Simulation summary

Within r2SCAN meta-GGA, KNiSe in Pnma is found to have a density ρ of 3.97 g/cm³, an energy above the convex hull of competing phases of 99 meV per atom, a cohesive energy per atom of 3.38 eV per atom and a density of states at the Fermi level of 0.40 per eV per atom.

Within r2SCAN meta-GGA, rock-salt MnN in Fm-3m is found to have a volume per atom of 9 Å³/atom.

Within r2SCAN+rVV10, monoclinic KNa3WO5 in C2/m is found to have a density ρ of 4.29 g/cm³, an energy above the convex hull of competing phases of 8 meV per atom and a cohesive energy per atom of 4.88 eV per atom.

Within r2SCAN meta-GGA, cubic MnAuIn in F-43m is found to have a ΔE_f of -0.2 eV per atom.

CuRuO3 in Im-3 was studied in r2SCAN meta-GGA, where its density ρ equals 7.05 g/cm³, its energy above the convex hull of competing phases equals 91 meV per atom, its cohesive energy per atom equals 4.67 eV per atom and its density of states at the Fermi level equals 0.25 per eV per atom.

Experiment gives TlFeS2 (raguinite) a density of 6.4 g/cm³ (measured specific gravity). orthorhombic TlFeS2 in Ima2 was studied in r2SCAN meta-GGA, where its density ρ equals 5.44 g/cm³, its energy above the convex hull of competing phases equals 25 meV per atom and its cohesive energy per atom equals 3.72 eV per atom.

orthorhombic BeMnO3 in Fddd was studied in r2SCAN+U, where its net magnetic moment μ equals 0.0 μB per atom.

LiSrBi in P63/mmc was studied in r2SCAN+rVV10, where its volume per atom equals 29 Å³/atom.

rhombohedral KRuO3 in R-3 was studied in r2SCAN meta-GGA, where its density ρ equals 4.31 g/cm³ and its cohesive energy per atom equals 4.48 eV per atom.

hexagonal Sm5ZnBi3 in P6_3/mcm was studied in the free ion's multiplets, where its μ_eff (free f ion, 300 K) equals 1.6 μ_B.

Within r2SCAN meta-GGA, monoclinic CaO6 in C2/m is found to have a density ρ of 2.43 g/cm³ and a cohesive energy per atom of 3.46 eV per atom.

Within DFT (PBE), hexagonal Pr3Mg3CuAg2 in P-62m is found to have a density ρ of 5.72 g/cm³ and a density of states at the Fermi level of 1.10 per eV per atom.

Ca2PdGe2 in Immm was studied in r2SCAN meta-GGA, where its net magnetic moment μ equals 0.0 μB per atom.

monoclinic Tl2Au2ThTe4 in C2/m was studied in r2SCAN+rVV10, where its density ρ equals 9.40 g/cm³ and its cohesive energy per atom equals 3.81 eV per atom.

Within an optimally tuned hybrid with spin-orbit coupling, Cs2SrBr2Cl2 in I4/mmm is found to have a calculated bandgap of 7.9 eV.

Within r2SCAN meta-GGA, orthorhombic BiZn2O2(PO4) in Pnma is found to have a high-frequency dielectric constant ε_∞ (r2SCAN) of 3.79.

Within r2SCAN meta-GGA, AgCu3Cl4 in C2/m is found to have a net magnetic moment μ of 0.0 μB per atom.

rhombohedral Mn2Ge3O8 in R-3m was studied in HSE06 hybrid DFT, where its ΔE_f equals -1.8 eV per atom.

rhombohedral LaMoN3 in R3c was studied in r2SCANh, where its net magnetic moment μ equals 0.0 μB per atom.

hexagonal WB4 in P6_3/mmc was studied in r2SCAN meta-GGA, where its ΔE_f equals -0.2 eV per atom.

Rb3CoF6 in C2/m (no spin) was studied in r2SCAN+U, where its volume per atom equals 17 Å³/atom.

In experiments on Li2WO4 (C2/c), the volume is 10.36 Å³/atom (diffraction). cubic Li2WO4 in Fd-3m was studied in DFT (PBE), where its volume per atom equals 11 Å³/atom.

Within r2SCAN+rVV10, monoclinic GaSiCl3 in P2/m is found to have a volume per atom of 27 Å³/atom.

Within DFT (PBE), L12 Fe3Pt in Pm-3m (ISPIN = 1) is found to have a density ρ of 12.93 g/cm³, a cohesive energy per atom of 4.95 eV per atom and a density of states at the Fermi level of 1.64 per eV per atom.

Within PBEsol+DMFT at 600 K, hexagonal Ba2FeRuO6 in P-6m2 (double counting: following, kelvin: 600) is found to have a proportion of states on the magnetic ions at that gap's poorer edge of 26 %.

hexagonal Ti2Fe5 in P6/mmm was studied in DFT (PBE), where its net magnetic moment μ equals 1.1 μB per atom.

Within r2SCAN+U, rhombohedral Li3FeF6 in R3 is found to have a calculated bandgap of 4.0 eV.

CsFe2F7 in Amm2 was studied in r2SCAN+U, where its largest atomic magnetic moment equals 4.03 μ_B, its saturation magnetisation μ_0M_s equals 0.00 T and its energy of the lowest non-ferromagnetic order relative to the ferromagnetic state equals -121 meV per magnetic atom.

LiEu2In in Fm-3m was studied in r2SCAN meta-GGA, where its ΔE_f equals -0.3 eV per atom.

Within r2SCAN meta-GGA, CoMnP2O7 in C2 is found to have a volume per atom of 11 Å³/atom.

Within r2SCAN meta-GGA, tetragonal Ca2RhH5 in I4mm is found to have a net magnetic moment μ of 0.0 μB per atom.

Within r2SCAN meta-GGA, orthorhombic Gd2TeS2 in Immm is found to have a largest atomic magnetic moment of 6.97 μ_B, a saturation magnetisation μ_0M_s of 0.00 T and an energy of the lowest non-ferromagnetic order relative to the ferromagnetic state of -6 meV per magnetic atom.